Simulation summary

r²SCAN run on HfZrTiNi4As3P (Pm), -2% equibiaxial strain in (001) finished: largest As–ligand distance in the first coordination shell = 2.772 Å, ε⊥ (normal to the (001) plane) = 1.567 %
r2SCAN+rVV10 run on CSe2 (Pa-3) finished: theoretical density = 3.207 g/cm³, mean nearest-neighbour (NN) spacing = 1.692 Å, length of lattice vector a = 7.061 Å, shortest C–X distance (X any atom) = 1.692 Å
HSE06 run on MoRu (R-3m) finished: average DOS within approximately ±0.2 eV of the Fermi level = 0.697 states/eV per atom, mean Fermi velocity ⟨vF⟩ = 7.491 10⁵ m/s
PET-OMat-S (machine-learned potential) run on Na2ZnBr4 (Cmmm) finished: atomic volume = 29.5 A^3/atom [experiment: Na2ZnBr4 (Pnma): volume = 29.81 Å³/atom (diffraction)]
PET-OMat-S (machine-learned potential) run on Au9CuAg2 intermetallic (Cmmm) finished: atomic volume = 17.4 A^3/atom
r2SCAN+D3(BJ) run on C3H9ClPb (P21/m), at 4 GPa finished: atomic volume = 9.1 A^3/atom
SCAN+rVV10 run on KCaSbBr2Cl4 (C2) finished: calculated direct gap Eg,dir = 3.593 eV
r²SCAN run on scandium yttrium nitride (Sc3YN2) (P6_3/mmc) finished: atomic volume = 16.9 A^3/atom
HSE03 run on Ti2Cd intermetallic (P6_3/mmc) finished: compression modulus = 102 GPa
PBEsol run on Mn3FeZn2Al2 intermetallic (Fmmm) finished: length of lattice vector a = 7.130 Å, b-axis length = 7.492 Å, unit cell dimension c = 7.522 Å, theoretical density = 6.701 g/cm³, mean nearest-neighbour (NN) spacing = 2.586 Å
r²SCAN run on Al6PAs5 (R3) finished: formation energy per atom = -0.64 eV atom⁻¹
PBEsol run on cesium silver copper bromide (Cs2AgCuBr6) (I4/mmm), ε_biax = +3% in the (001) plane, all other strains zero finished: E_strain = 8.298 meV per atom, mean in-plane stress σ∥ (positive = tensile) = 1.336 GPa